Calculated properties

Formula & Space group & Method & Remark & Result & experiment \\
\hline
Ni$_2$ZrSi$_2$ & I4/mmm & DFT-r2SCAN & - & ρ 6.48 g/cm^3; E$_{coh}$ 5.71 eV atom⁻¹; total density of states (TDOS) at E$_F$ 0.51 per eV per atom & - \\
Pt$_2$U$_3$Si$_4$ & P-62m & DFT-r2SCAN & the magnetic order is undecided & largest atom-resolved magnetic moment 2.33 μ_B; μ_0M_s 0.18 T; magnitude of the spin polarization at the Fermi level 23 %; energy change from FM to the most stable non-FM ordering -16 meV per magnetic atom & - \\
InLuCs$_2$Br$_6$ & P2$_1$/c & DFT-PBE & - & calculated E$_{gap}$ 3.29 eV & - \\
VMnN$_2$ & P4/mmm & DFT-r2SCAN & - & cell volume per atom 9.1 A^3/atom & - \\
copper(II) chloride (CuCl$_2$) & Pnnm & r2SCAN+D4 & - & ρ 3.45 g/cm^3 & CuCl2 (C2/m): density = 3.39 g/cm³ (293 to 298 K) \\
CuBe2AlSe4 & Pc & DD-RSH-CAM with spin-orbit coupling & - & calculated DD-RSH-CAM minimum direct gap minus fundamental gap 0.02 eV & - \\
ScLi$_2$NaBr$_6$ & C2 & r2SCAN+rVV10 & - & cell volume per atom 26.2 A^3/atom & - \\
CuGaS2 & Cm & DFT-r2SCAN & - & cell volume per atom 18.6 A^3/atom & CuGaS2 (I-42d): volume = 18.72 Å³/atom (diffraction) \\
Nd(OH)$_3$·H$_2$O & P2$_1$/m & DFT-r2SCAN & 4f moments left out & magnetic moment 0.00 μB per atom & - \\
β-silver bismuth selenide & - & DFT-PBE & - & cell volume per atom 25.3 A^3/atom & volume = 24.77 Å³/atom (diffraction) \\
Sn$_3$CuTi$_5$ & P6$_3$/mcm & DFT-r2SCAN & - & magnetic moment 0.26 μB per atom & - \\
MnLa$_2$O$_4$ & Cmce & DFT-r2SCAN & - & largest atom-resolved magnetic moment 3.93 μ_B; μ_0M_s 0.00 T; energy change from FM to the most stable non-FM ordering -91 meV per magnetic atom & - \\
La$_2$Ca$_3$GeSb$_3$ & P6$_3$/mcm & DFT-r2SCAN & - & cell volume per atom 31.8 A^3/atom & - \\
matlockite-type calcium hydride bromide & - & HSE06+D3 & - & magnetic moment 0.00 μB per atom & - \\
Ga$_2$RhMg$_3$Ho$_3$H & Amm2 & DFT-r2SCAN & - & ΔH$_f$ -0.60 eV atom⁻¹ & - \\
AgBiOS & Pmn21 & DFT-HSE06 & - & magnetic moment 0.00 μB per atom & - \\
WK$_4$O$_4$Te & Cm & r2SCAN+rVV10 & - & ρ 3.60 g/cm^3; formation energy ΔE$_{cp}$ relative to the most competing phases 50 meV atom⁻¹; E$_{coh}$ 4.58 eV atom⁻¹ & - \\
Be$_2$EuLi$_2$Ge$_2$ & R-3m & r2SCAN+rVV10, at 300 K with vibrations & - & vibrationally corrected r²SCAN volume at 300 K 16.82 A^3/atom & - \\
alpha-molybdenum disilicide & - & DFT-PBEsol & - & cell volume per atom 13.3 A^3/atom & volume = 13.42 Å³/atom (diffraction) \\
Pt$_3$LuB$_2$ & P6/mmm & DFT-r2SCAN & - & ΔH$_f$ -0.57 eV atom⁻¹ & - \\
GaInFe$_6$H$_2$ & Fm-3m & DFT-r2SCAN & - & magnetic moment 1.52 μB per atom & - \\
FePbO$_2$ & Imma & r2SCAN+U & - & maximum altermagnetic splitting ΔE$_{max}$ 0.47 eV; average altermagnetic spin splitting 0.057 eV; altermagnetic (AM) stabilisation energy ΔE = min(E$_{non}$-AM) − min(E$_{AM}$) 2.3 meV per magnetic atom & - \\
perovskite OsNaO$_3$ & - & DFT-PBE & - & bulk modulus B$_0$ 153 GPa & bulk modulus = 152 GPa (orthorhombic perovskite, synchrotron XRD compression to 41 GPa) \\
RbPrSe2 & R-3m & DFT-PBE & - & cell volume per atom 33.9 A^3/atom & volume = 32.34 Å³/atom (153 K, diffraction) \\
antiperovskite InLu$_3$N & - & r2SCAN+rVV10 & - & ρ 10.88 g/cm^3; formation energy ΔE$_{cp}$ relative to the most competing phases -70 meV atom⁻¹; E$_{coh}$ 5.43 eV atom⁻¹; total density of states (TDOS) at E$_F$ 0.37 per eV per atom & - \\
BaNiO₂ & #122 & a test of r2SCAN+U's magnetic order (no splitting calculated) & - & average altermagnetic spin splitting (HSE06) 0.000 eV & - \\
thorium diantimonide (ThSb$_2$) & P4/nmm & r2SCAN+rVV10 & - & bulk modulus B$_0$ 80 GPa & - \\
Mn2FeSb & Cmcm & DFT-r2SCAN & - & ΔH$_f$ 0.00 eV atom⁻¹ & - \\
rock-salt NaCl & Fm-3m & DFT-HSE06 & - & cell volume per atom 22.6 A^3/atom & volume = 22.19 Å³/atom (diffraction) \\
CuMn$_3$C & Pm-3m & DFT-r2SCAN & - & ΔH$_f$ -0.02 eV atom⁻¹ & - \\
sinoite (disilicon dinitride oxide) & - & DFT-r2SCAN & - & G 102 GPa; elastic modulus (E) 244 GPa & shear modulus = 100 GPa (ceramic, 99.6% dense), Young's modulus = 220 GPa (ceramic, hot-pressed) \\
Lu3SeSF5 & P63mc & DFT-HSE06 & - & calculated minimum direct energy gap 3.24 eV & - \\